Calculated properties

Formula; Space group; Case; Theory; Result; experiment
Al₂ScAsTe₃; No. 156; -; r2SCAN+rVV10; volume 28.6 Å³/atom; -
(101̄7)-oriented Ni₇Sc₃B₂ surface; No. 166; treated as non-magnetic; DFT-r2SCAN; surface energy 2.18 J/m2; -
LuNaP₂S₆; No. 5; -; r2SCAN+rVV10; volume 23.0 Å³/atom; LuNaP2S6 (P-1): volume = 21.83 Å³/atom (298 K, diffraction)
Sc2WOs3; P-3m1; -; DFT-r2SCAN; net moment 0.00 μB/atom; -